Calculated properties

Within r2SCAN+rVV10, YI3 (space group R-3) is found to have a calculated smallest direct gap of 3.462 eV.
Within DFT-HSE06, Mo substituting for Cd in cinnabar-type CdTe (space group P3121) (1 in 12) is found to have a calculated gap between filled and empty levels of 0.373 eV, a net spin moment of the cell of 2.004 μB and a largest spin moment on one atom of 1.890 μB.
La4Se3SO4 (space group Cm, no. 8) was studied in DFT-r2SCAN (remark: doubtful), where its mean electron mass equals 0.46 electron masses.
NbBa2Li3N4 (space group C2/c, no. 15) was studied in DFT-r2SCAN, where its lattice constant a equals 11.25 Å, its lattice constant b equals 5.653 Å and its lattice constant c equals 11.05 Å. When it is measured, a = 11.296, b = 5.673, c = 11.347 Å (single crystal, 296 K, single-crystal X-ray diffraction, on the paper's own axes).
Within DFT-PBEsol, the (110) facet of Ni4Pt5 (space group I4/mmm, no. 139) (22.7 Å thick) is found to have a net moment of 0.49 μB per atom.
Within DFT (LDA), MgRbSb (space group P4/nmm, no. 129) is found to have a bulk modulus of 26 GPa.
Within DFT-PBEsol, the neutral point defect Va_Pd (site 3 of 3) in AlPd4Ca2Ge3 (space group P-4m2, no. 115) (30-atom supercell) is found to have a density of states within about 0.4 eV of the Fermi level of 0.512 states/eV per atom.
Within MACE-MPA-0 (machine-learned potential), Sn3Co2 (space group P63/mmc, no. 194) is found to have an elastic constant C44 of 57.75 GPa, a highest zone-centre vibration of the computed cell of 200.0 cm⁻¹, a Poisson's ratio (Hill average) of 0.322, a longitudinal speed of sound in a polycrystal of 4.389 km/s, a transverse speed of sound in a polycrystal of 2.250 km/s and an elastic Debye temperature of 282.1 K.
NbPt12Zn3 (space group P4/mmm) was studied in AM05, where its density of states within about 0.4 eV of the Fermi level equals 0.674 states/eV per atom.
hR24-WB3 (space group R-3m) was studied in DFT-HSE06 (remark: doubtful: it includes the strain energy of another functional's geometry), where its energy of formation equals -0.31 eV per atom.
The (110) facet of GaZn2Ag (space group P4/mmm, no. 123) (4.8 Å thick) was studied in HISS, where its calculated band gap equals 0.00 eV.
Zn3Mg2SSe4 (space group Imm2, no. 44) was studied in PET-OMat-S (machine-learned potential) (remark: without LO-TO splitting), where its top optical phonon equals 351 cm⁻¹.
Within optB88-vdW, Ga3Ir2La2 (space group C2/m, no. 12) is found to have a volume of 21.2 Å³ per atom.
SnSi8C (space group Cm, no. 8) was studied in DFT-r2SCAN, where its energy of formation equals 0.20 eV per atom.
The (11-20) surface of AlNbCN (space group P3m1) (8.1 Å film) was studied in r2SCAN+SOC, where its calculated band gap equals 0.00 eV.
The (110) facet of B2 potassium fluoride (9.0 Å thick) was studied in DFT-HSE06, where its ionization potential equals 6.82 eV. When KF (Fm-3m) is measured, the ionisation energy is 10.44 eV (photoelectric threshold).